formula  symmetry  case  expt.  theory  E$_{vac}$ − E$_{CBM}$ [eV]
SnSi3  R3m  (11-20) surface, 4.0 Å film, hydrogen-capped  -  PBE  3.01
zinc-blende mercury selenide  F$\bar{4}$3m, #216  (110)-oriented surface, 8.8 Å film  -  WC  4.59
Hf$_{2}$ZrS$_{3}$Se$_{3}$  -  neutral S$_{Se}$ defect (next to 1 Hf and 2 Zr) in a sheet, 27-atom cell  -  LDA  5.38
tungsten disulfide (WS$_{2}$)  P6$_{3}$/mmc, #194  free-standing 2D crystal, 2 layers  WS2 (R3m): electron affinity 3.62 eV (film, 1 layer, inverse photoemission with UPS)  rev-vdW-DF2  4.15
ZrSSe  Imma  (110) surface, 5.3 Å film  -  HSE06@PBE  4.11
indium aluminum nitride (InAl$_{2}$N$_{3}$)  P3m1, #156  (11$\bar{2}$0)-oriented surface, 9.8 Å film  -  PBE+D3  3.94
CdZnSe2  R3m  (11-20) surface, 6.2 Å film  -  r2SCAN  3.82
rock-salt silver chloride  -  (001)-oriented surface, 14.0 Å film  AgCl (Fm-3m): electron affinity 3 eV  r2SCAN  4.20
barium silver tin sulfide (BaAg$_{2}$SnS$_{4}$)  I222, #23  (001)-oriented surface, 4.2 Å film  -  PBEsol+D3(BJ)  3.74
yttrium scandium indium nitride (YScIn$_{2}$N$_{4}$)  Cm, #8  (010)-oriented surface, 6.6 Å film  -  r2SCAN  3.63
hafnium tin sulfide (HfSn$_{3}$S$_{8}$)  C2/m, #12  free-standing 2D crystal, 1 layer  -  PBE  6.06
In$_{3}$GaSe$_{3}$S  Cm, #8  free-standing 2D crystal, 2 layers  -  HSE06@PBE  4.32
orthorhombic Sb2Se3  Pnma  sheet, 2 layers  Sb2Se3 (Pnma): electron affinity 4.15 eV  rev-vdW-DF2  4.50
zinc-blende AlP  F-43m  (110) surface, 17.5 Å film  -  PBEsol  4.62
rock-salt lead selenide  Fm$\bar{3}$m, #225  (110)-oriented surface, 8.7 Å film  PbSe (Fm-3m): electron affinity 4.2 eV  PBE  3.57
monoclinic indium monoselenide  -  free-standing 2D crystal, 2 layers  InSe (layered, R3m): electron affinity 4.45 eV (few layers)  LDA  4.14